DFT results

LiSbSe2 (R-3m) was studied in SevenNet-0 (machine-learned potential), where its volume per atom equals 24 Å³ per atom.
YPb3 (Pm-3m) was studied in PET-OMat-S (machine-learned potential), where its volume per atom equals 29 Å³ per atom. Experimentally, it has a volume of 27.89 Å³/atom (diffraction).
ordered Sn0.5Ge0.5 (P63/mmc) was studied in DFT-r2SCAN, where its volume per atom equals 24 Å³ per atom.
Within DFT-PBEsol, ordered CrSe0.5Te0.5 (Pmn21) (+0.8% [100] uniaxial strain) is found to have a volume per atom of 19 Å³ per atom.